In the lab, C2La (I4/mmm) shows a band gap of 0 eV (a metal, no gap). HSE06 predicts that tetragonal C₂La has a theoretical bandgap energy of 0.0 eV.

WC predicts that CaPd2Sb (R-3m) has a theoretical bandgap energy of 0.0 eV.